Computed values

According to r2SCAN meta-GGA, AuBe5-type HfNi5 has a spin polarisation near the Fermi level of -52.34 % and a largest spin moment on one atom of 0.614 μB.

As measured, unstrained LaFeO3 (orthorhombic perovskite, Pnma) has an ordered moment of 4.6 μB (for Fe). According to r2SCAN meta-GGA, rhombohedral LaFeO3 in R-3c (-3% uniaxial strain along [0001]) has a spin polarisation near the Fermi level of -15.72 %, a largest spin moment on one atom of 3.986 μB, an energy relative to the unstrained cell of 8.353 meV/atom and a uniaxial stress, positive in tension of -7.006 GPa.

At the r2SCAN meta-GGA level, cubic perovskite strontium ferrate(IV) in Pm-3m, No. 221 (remark: doubtful) shows a spin polarisation near the Fermi level of 13.05 %.

At the vdW-DF2 level, Ti3Rh2Ag in P4/mmm, No. 123 shows a spin polarisation near the Fermi level of 2.14 % and a largest spin moment on one atom of 0.449 μB.

According to r2SCAN+rVV10, CoCuAg8 in Cmmm, No. 65 (on the lattice of CoCuPt8) has a spin polarisation near the Fermi level of -7.82 % and a largest spin moment on one atom of 1.921 μB.

At the DFT-LDA level, TiCoIrAl in Pmmm, No. 47 shows a spin polarisation near the Fermi level of 5.71 %.